First-principles data

According to DFT-PBE, the Cd_Ga defect in FeSi-type PtGa (sublattice concentration 1/16) (remark: doubtful) has a mean density of states in a window of roughly ±0.4 eV centred on E_F of 0.280 states/eV per atom.

At the MACE-MPA-0+D3(BJ) (machine-learned potential) level, the neutral V_S defect (site 3 of 3) in Mo2S3Se (P-3m1) (pure-element reservoirs, 36-atom supercell) shows a formation enthalpy of 3.00 eV.

At the DFT-PBE level, an intermetallic VPtNi(010) slab (Imm2) (t_film = 9.1 Å) shows a mean density of states in a window of roughly ±0.2 eV centred on E_F of 1.331 states/eV per atom.

At the DFT-PBE level, an alpha-aluminum oxide(0001) slab (R-3c) (t_film = 6.5 Å) shows an electron affinity χ of 1.93 eV. As measured, Al2O3 (phase not stated) has an electron affinity of 1.92 eV.

At the PBE+D3(BJ) level, the I_Te defect in InNbSe2Te2 (P2/m) (25% I doping) shows an a of 6.168 Å, a c of 6.971 Å and an average distance from the impurity site to the 3 nearest atoms of 3.008 Å.

According to DFT-r2SCAN, HfSnS3O (Cm) has an O–neighbour distance averaged over the 3 closest atoms of 2.246 Å and a S–neighbour distance averaged over the 3 closest atoms of 2.574 Å.

According to PBE+U, N substituting for O in cubic SrTiO3 (Pm-3m) (16.7% N) has a net spin magnetisation per cell of 0.996 Bohr magnetons and a largest on-site spin moment of 0.348 Bohr magnetons.

According to MACE-MPA-0 (machine-learned potential), intermetallic CuZn (R-3m) has an E_form of -0.06 eV per atom. Experiment gives CuZn (β′, Pm-3m) a formation enthalpy of -23.45 kJ/mol (298 K).

At the DFT-PBE level, a film, in (100) orientation, of intermetallic TaW (t ≈ 8 Å, outermost Ta atoms replaced with Mo) shows a work function Φ of 4.01 eV.

According to DFT (LDA), a film, in (001) orientation, of intermetallic Cu3Al2 (thickness ≈ 10 Å, indexed as {103} in the underlying tetragonal cell, Sn substituted for the outermost Al) has a work function Φ of 4.59 eV.

According to optB88-vdW, a 2D slab of titanium tin sulfide Ti3SnS8 (P-3m1) (2-layer slab) (remark: doubtful) has a mean density of states in a window of roughly ±0.2 eV centred on E_F of 0.085 states/eV per atom.

According to MACE-MPA-0 (machine-learned potential), Li8SiGeO8 (Amm2) has an atomic volume of 9.8 A^3/atom.

At the DFT-PBE level, pyrite-type copper diselenide shows a mean density of states in a window of roughly ±0.4 eV centred on E_F of 0.585 states/eV per atom.

At the DFT-PBE level, the Te_Br defect in rock salt sodium bromide (sublattice concentration 1/16) shows an a of 6.072 Å, an average distance from the impurity site to the 6 nearest atoms of 3.146 Å and a volumetric strain based on volume per atom of 2.016 %.

According to PBE+D3, a (010) slab of indium gallium aluminum antimonide InGaAlSb3 (Cm) (t_film = 19.9 Å) has an electron affinity χ of 3.79 eV.

At the DFT-PBEsol level, a silicon(001) slab (13.6-Å-thick slab passivated with hydrogen) shows a slab thickness between the outermost non-H nuclei of 12.18 Å and a minimum interatomic distance excluding H atoms of 2.342 Å.

At the DFT-r2SCAN level, AlCu (R-3m) (remark: doubtful: it includes the strain energy of another functional's geometry) shows an E_form of -0.12 eV per atom. Experiment gives AlCu (C2/m) a formation enthalpy of -9.8 kcal/mol, or -0.212 eV/atom (298 K).

According to DFT-PBEsol, a (110) film of TiO2 (about 12 Å thick, with S for the outermost O) has a mean nearest-neighbor separation of 1.944 Å, a thickness between the outermost atoms of 12.00 Å and a substituent–host NN distance in the slab of 2.245 Å.

At the r2SCAN+rVV10 level, the (110) surface of cubic Cs3AlF6 (Fm-3m) (13.0 Å film) shows a VBM depth below vacuum of 6.85 eV.

According to DFT-PBEsol, the neutral Mo_Nb defect in niobium molybdenum nitride NbMoN2 (P-6m2) (36-atom supercell) has an average displacement of first-nearest-neighbor atoms away from the defect site of -0.007 Å and a largest displacement magnitude among host-lattice atoms of 0.014 Å.

According to DFT-PBE, Pb substituting for Ga in Ga2S2Te (I41md) (1 in 12) has a net spin magnetisation per cell of 1 Bohr magnetons and a largest on-site spin moment of 0.177 Bohr magnetons.

At the DFT-PBEsol level, a film, in (111) orientation, of intermetallic ScIn3 (t ≈ 13 Å, outermost In atoms replaced with Ga) shows a mean nearest-neighbor separation of 3.022 Å, a thickness between the outermost atoms of 10.21 Å and a substituent–host NN distance in the slab of 3.047 Å.

According to r2SCAN+rVV10, the As_Te defect (next to 6 Ge) in Sc2Ge2Te5 (P-3m1) (sublattice concentration 1/20) has an a of 4.135 Å, a c of 17.05 Å, an average distance from the impurity site to the 6 nearest atoms of 2.745 Å and a volumetric strain based on volume per atom of -1.863 %.

According to revPBE, Hf2Sn2S3Te3Se2 (Pm) has a mean density of states in a window of roughly ±0.4 eV centred on E_F of 0.215 states/eV per atom.

At the DFT-PBE level, the neutral V_Al defect in AlTaN2O (Cc) (40-atom supercell) shows an average displacement of first-nearest-neighbor atoms away from the defect site of 0.235 Å and a largest displacement magnitude among host-lattice atoms of 0.380 Å.

According to DFT-PBE, a chalcopyrite copper gallium disulfide(110) slab (t_film = 9.4 Å) has a theoretical energy gap of 1.42 eV. In experiments on CuGaS2 (I-42d), the band gap is 2.53 eV (with an exciton binding energy of 29 meV added, extrapolated to 0 K, by photoluminescence, on a single crystal).

At the DFT-PBE level, KNaTaNbO6 (Pmmm) shows a D_calc of 5.596 g/cm³, a mean nearest-neighbor separation of 2.165 Å, an a of 4.001 Å, a b of 5.659 Å, a c of 5.661 Å and a Na–neighbour distance averaged over the 12 closest atoms of 2.821 Å.

At the PBE+D3(BJ) level, a 2D slab of hafnium titanium selenide HfTiSe4 (C2/m) (2-layer slab) shows a cleaving energy of 0.51 J/m².

According to WC, the C_N defect (site 2 of 3) in tantalum niobium nitride Ta4NbN5 (P-6m2) (20% C doping) has a mean density of states in a window of roughly ±0.4 eV centred on E_F of 0.271 states/eV per atom.

According to DFT-PBE, the In_Ge defect (next to 1 Co, 6 Ge and 3 Ru) in ruthenium cobalt nickel germanide RuCoNiGe6 (P3m1) (sublattice concentration 1/24) has a substitution energy of -0.10 eV.

According to DFT-r2SCAN, a (010) slab of sodium yttrium scandium sulfide NaY2ScS4 (C2/m) (t_film = 5.8 Å) (remark: doubtful: it includes the strain energy of another functional's geometry) has an E_surf of 1.07 J/m².

According to PET-OMAD-S (machine-learned potential), Al4P3Sb (R3m) has an atomic volume of 22.3 A^3/atom.